* defect chalcopyrite Ga2MnSe4, uniaxially strained by +0.5% along [001]: GGA-PBEsol maximum local spin moment 4.060 μ_B, median of the optical transition energies 4.382 eV, E(ε) − E(0) 0.055 meV atom⁻¹, σ_uniaxial (tensile > 0) 0.169 GPa; vs measured: unstrained Ga2MnSe4 (I-4): ordered moment = 4.8 μB (for Mn, neutron powder diffraction at 4.2 and 3 K)
* NbBaS3 (space group Pm-3m, no. 221): GGA-PBEsol D(E) averaged from about 0.2 eV below to about 0.2 eV above E_F 0.279 states/eV per atom
* Na3Ba3As2Bi (space group P-62m, no. 189), at p = 1.5 GPa: DFT-LDA average electron effective mass 0.12 m_e
* Fe5Ni6Ga (space group C2/m): MACE-MPA-0 (machine-learned potential) VRH shear modulus G 81.50 GPa, modulus of elasticity (Hill average) 211.8 GPa, polycrystalline Poisson's ratio ν (Hill average) 0.299, longitudinal sound speed in the polycrystalline material 5.823 km/s, shear sound speed (polycrystalline) 3.115 km/s, elastic-constant Debye temperature T_D 458.2 K
* HfIn3Sc3Se8 (space group R-3m, no. 166): BEEF-vdW hole conductivity effective mass (directional harmonic mean) 0.249 m_e, VRH shear modulus G 21.88 GPa, modulus of elasticity (Hill average) 54.07 GPa, elastic stiffness constant C11 73.74 GPa, elastic stiffness constant C12 18.17 GPa
* BiSnPd2Au2 (space group Cmcm, no. 63): PET-OMat-S (machine-learned potential) compression modulus 90 GPa
* TiMnCl6 (space group R-3, no. 148): DFT-LDA (remark: doubtful: it includes the strain energy of another functional's geometry) formation energy -1.5 eV atom⁻¹
* CH7Ga3O (space group P-1, no. 2): HSE06+D3(BJ) calculated E_g^dir 3.753 eV
* Zn5Au (space group P-62m, no. 189): r²SCAN mass per unit volume 9.966 g/cm3, average nearest-neighbor distance 2.705 angstrom, lattice parameter along the a axis 4.801 angstrom, c lattice constant 4.374 angstrom, shortest Au nearest-neighbor distance 2.728 angstrom
* SnCdGePAs (space group P1, no. 1): DFT-LDA compression modulus 63 GPa
* GdSH (space group P-6m2, no. 187): HSE magnetic moment 2.3 μ_B/atom
* HfBa2GeO6 (space group P4/mmm, no. 123): SevenNet-l3i5 (machine-learned potential) formation energy -2.7 eV atom⁻¹